Computed values

| Crystal | Space group | Case | Method | Remark | Result | expt. |
|---|---|---|---|---|---|---|
| In5PBiSb3 | R3m | - | PET-MAD-S 1.6 (machine-learned potential) | - | second-order elastic constant C44 19.17 GPa | - |
| alpha-cristobalite GeO2 | P41212 | -2.4% biaxial strain in the (001) plane | GGA-PBE | - | strain component in the direction normal to (001) 1.269 % | - |
| YZnIn | Imma | - | RPBE | - | density of states within about 0.2 eV of the Fermi energy 0.815 states/eV per atom | - |
| ordered CaHf0.5Zr0.5O3 | Fm-3m | - | AM05 | doubtful: it includes the strain energy of another functional's geometry | enthalpy of formation -3.1 eV atom⁻¹ | - |
| InSc3Al2N6 | Cm | at the lattice parameters of InGa3Al2N6 | GGA-PBEsol | - | mean nearest-neighbour distance 1.930 angstrom; average Sc-site bond length (4 nearest neighbors) 2.017 angstrom | - |
| ordered Ge0.75Si0.25O2 | Immm | [100] axis strained uniaxially by -1.2% | MS2 | - | calculated smallest direct gap 2.397 eV | - |
| Sr2HgGa2O6 | R-3m | - | GGA-PBEsol | - | enthalpy of formation -1.7 eV atom⁻¹ | - |
| ordered Sn0.5Ge0.5O2 | Cmmm | under +0.75% shear between [010] and [001] | SevenNet-0 (machine-learned potential) | without LO-TO splitting | ω_max(Γ) 757 cm⁻¹ | - |
| Ni2Cu3 | C2/m | (001) in-plane biaxial strain of +2%, no out-of-plane cell relaxation | revPBE | doubtful | density of states within about 0.2 eV of the Fermi energy 0.797 states/eV per atom | - |
| WSiC2 | R3m | - | PET-MAD-S 1.6 (machine-learned potential) | - | bulk modulus 237 GPa | - |
| δ-AuSn | P63/mmc | -1.5% biaxial strain in the (11-20) plane | WC | - | volume per atom 22 Å^3/atom | unstrained AuSn (P63/mmc): volume = 22.35 Å³/atom (diffraction) |
| half-Heusler LuNiSb | F-43m | +3.6% isotropic strain within the (111) plane | PBE0 | - | calculated bandgap energy 0.8 eV | - |